Calculated properties

C14H14N4O4 [P-1]; GAM (remark: doubtful); effective mass of electrons 4.60 mₑ
BeZnPb2As4 (beryllium zinc lead arsenide) [I-42m], at the lattice parameters of BeZnSn2As4; GGA-PBEsol; calculated VBM–CBM gap 0.00 eV
W-Cr-Mn compound W2CrMn [Fm-3m]; r²SCAN; D(E) averaged from about 0.2 eV below to about 0.2 eV above EF 0.702 states/eV per atom; ⟨vF⟩ 3.573 10⁵ m/s; c12 209.7 GPa; c44 126.5 GPa
C4H5BrN2O [P-1], (001) in-plane biaxial strain of -3%; r2SCAN+D3(BJ); atomic volume 10.6 Å³ per atom [expt.: unstrained C4H5BrN2O (P-1): volume 11.53 Å³/atom (293 K, diffraction)]
TiSn2S4Se2 [P-3m1], at the lattice parameters of HfSn2S4Se2; r2SCAN+D3(BJ); average distance from each atom to its closest neighbor 2.575 angstrom; mean Ti-site bond distance (CN = 6) 2.492 angstrom
Ni5CuSb2 (nickel copper antimonide) [R3m], R3m ordered phase, 75% dissimilar pairs; r²SCAN; mass density 9.483 g cm⁻³; average distance from each atom to its closest neighbor 2.483 angstrom; lattice parameter a 4.129 angstrom; cell length c 42.73 angstrom
Ti3Ni3Si2Ge [P-6], on the lattice of Ti3Pd3Si2Ge; MGGAC; D(E) averaged from about 0.2 eV below to about 0.2 eV above EF 0.615 states/eV per atom
YMn2B6 (yttrium manganese boride) [Immm]; GGA-PBEsol; atomic volume 8.7 Å³ per atom